Computed values

## InGaN2 (space group Cm), neutral N vacancy (site 6 of 6), 36-atom cell
LDA results
computed largest eigenvalue gap in the neighborhood of the Fermi level: 1.267 eV
computed energy separation between the highest filled and lowest empty states: 0.000 eV
experimental value: In0.5Ga0.5N (alloy, wurtzite, P63mc): band gap 1.75 eV (film, 295 K, optical absorption)

## I-Cu2WS4 (space group I-42m), sheet, 1 layer
LDA results
ionization potential: 5.89 eV

## Mg2CdHgI8 (space group Pm)
revPBE+D3 results
energy relative to the composition-weighted average of MgHgI4 and MgCdI4 in their P21/m forms: 0.118 meV atom⁻¹

## 2H-WTe2 (space group P63/mmc), sheet, 2 layers
rev-vdW-DF2 results
average nearest-neighbor distance: 2.733 Å
distance between the outermost atomic planes: 10.74 Å

## HgZnSe2 (space group P3m1)
SevenNet-l3i5 (machine-learned potential) results
VRH shear modulus G: 15.80 GPa
aggregate Young's modulus Y (VRH): 42.64 GPa
elastic constant C11: 65.83 GPa
elastic constant C12: 38.20 GPa
elastic constant C13: 32.33 GPa
elastic constant C33: 89.66 GPa

## Pt2Mo-type VNi2 (space group No. 71), (010) facet, film 8.8 angstroms in thickness
MEAM (force field) results
surface energy: 2.54 J m-2

## α-CuInSe2, (110) facet, film 6.1 angstroms in thickness
PBEsol results
electron affinity χ: 4.54 eV
experimental value: CuInSe2 (I-42d): electron affinity 4.58 eV

## rock-salt AgCl (space group No. 225), (001) facet, film 8.4 angstroms in thickness
r²SCAN results
remark: doubtful: it includes the strain energy of another functional's geometry
surface energy: 0.25 J m-2